DFT results

Q: What does PET-OMat-S+D3(BJ) (machine-learned potential) give for O3-type RuNaO2 (remark: without LO-TO splitting)?
A: The highest zone-center phonon frequency is 491 cm⁻¹.

Task: estimate the PET-OMAD-S (machine-learned potential) result for AlGa2As3 (space group P3m1, trigonal) ((10-10) plane strained biaxially by -2.4%) (remark: without LO-TO splitting).
Answer: highest zone-center phonon frequency 374 cm⁻¹

Task: estimate the DFT-PBEsol result for GaMg3C (space group Pm-3m, cubic) (remark: without LO-TO splitting).
Answer: highest zone-center phonon frequency 566 cm⁻¹

Task: estimate the DFT-PBEsol result for GaTlPAs (space group R3m, rhombohedral) (remark: without LO-TO splitting).
Answer: highest zone-center phonon frequency 331 cm⁻¹

Q: What does PBE+D3(BJ) give for ordered Hf0.5Zr0.5Se2 (space group C2/m, monoclinic) ([010], [001] shear strain component = +4.5%) (remark: without LO-TO splitting)?
A: The highest zone-center phonon frequency is 238 cm⁻¹.

Q: What does CHGNet 0.3.0 (machine-learned potential) give for a sheet of WTe2 (+1.6% uniaxial strain in its plane, at right angles to a shortest lattice vector) (remark: without LO-TO splitting)?
A: The highest zone-center phonon frequency is 185 cm⁻¹.

Q: What does PET-MAD-S 1.6 (machine-learned potential) give for GaAl2As3 (space group P3m1) (on the lattice of GaAl2P3) (remark: without LO-TO splitting)?
A: The highest zone-center phonon frequency is 429 cm⁻¹.

Q: What does PET-OMat-S (machine-learned potential) give for CoPd3Si4 (space group Pm) (remark: without LO-TO splitting)?
A: The highest zone-center phonon frequency is 399 cm⁻¹.

Task: estimate the DFT-PBEsol result for NbYN2S (space group P-6m2, hexagonal) (uniaxial [0001] strain of +1%, laterally clamped) (remark: without LO-TO splitting).
Answer: highest zone-center phonon frequency 797 cm⁻¹

Q: What does DFT-PBE give for HgIn2S4 (mercury indium sulfide) (space group P-42m, tetragonal) (remark: without LO-TO splitting)?
A: The highest zone-center phonon frequency is 301 cm⁻¹.

Q: What does PET-MAD-S 1.6 (machine-learned potential) give for RuHf4N5 (space group I4/mmm, tetragonal) (remark: without LO-TO splitting)?
A: The highest zone-center phonon frequency is 635 cm⁻¹.

Task: estimate the DFT-r2SCAN result for half-Heusler PtTiGe (space group F-43m, cubic) ((111) plane strained biaxially by +0.5%) (remark: without LO-TO splitting).
Answer: highest zone-center phonon frequency 247 cm⁻¹

Q: What does SevenNet-0 (machine-learned potential) give for Sn2GeSiO8 (space group I-4) (remark: without LO-TO splitting)?
A: The highest zone-center phonon frequency is 810 cm⁻¹.

Q: What does PET-OMAD-S (machine-learned potential) give for ordered Sn0.2Si0.8C (space group R3m, rhombohedral) (remark: without LO-TO splitting)?
A: The highest zone-center phonon frequency is 899 cm⁻¹.

Task: estimate the SevenNet-l3i5 (machine-learned potential) result for Pb2ZrTiO6 (space group Pmm2) (remark: without LO-TO splitting).
Answer: highest zone-center phonon frequency 736 cm⁻¹

Q: What does PET-MAD-S 1.6 (machine-learned potential) give for LiPbN (space group P42/mmc) (at 1.5 GPa) (remark: without LO-TO splitting)?
A: The highest zone-center phonon frequency is 761 cm⁻¹.

Q: What does DFT-PBEsol give for anatase TiO2 (space group I41/amd) (-2% uniaxial strain along [110]) (remark: without LO-TO splitting)?
A: The highest zone-center phonon frequency is 642 cm⁻¹.
Experimentally, unstrained TiO2 (anatase, I41/amd) has a highest zone-centre phonon of 639 cm⁻¹ (powder, Raman).

Q: What does MACE-MPA-0 (machine-learned potential) give for ScNbO4 (space group Cmmm) (on the lattice of GaNbO4) (remark: without LO-TO splitting)?
A: The highest zone-center phonon frequency is 840 cm⁻¹.

Q: What does PET-OMat-S (machine-learned potential) give for Ti2VGeSi5 (space group I4mm, tetragonal) (remark: without LO-TO splitting)?
A: The highest zone-center phonon frequency is 320 cm⁻¹.

Q: What does RPBE give for anatase-type ZrO2 (space group I41/amd) (remark: without LO-TO splitting)?
A: The highest zone-center phonon frequency is 574 cm⁻¹.
As measured, ZrO2 (monoclinic, P21/c) has a highest zone-centre phonon of 757 cm⁻¹ (highest Raman-active mode, Raman spectroscopy).

Task: estimate the PW91 result for D022 niobium trialuminide (remark: doubtful: differences from other cells or methods may come from unequal k-meshes, smearings or other settings; without LO-TO splitting).
Answer: highest zone-center phonon frequency 352 cm⁻¹

Q: What does PET-OMat-S (machine-learned potential) give for CdZnS2 (space group P3m1) (remark: without LO-TO splitting)?
A: The highest zone-center phonon frequency is 309 cm⁻¹.

Task: estimate the DFT-r2SCAN result for NaLuSe2 (space group R-3m) (on the lattice of NaLuS2) (remark: without LO-TO splitting).
Answer: highest zone-center phonon frequency 229 cm⁻¹

Task: estimate the PET-OMat-S (machine-learned potential) result for ZrNiGe2Si2 (space group F222) (remark: without LO-TO splitting).
Answer: highest zone-center phonon frequency 305 cm⁻¹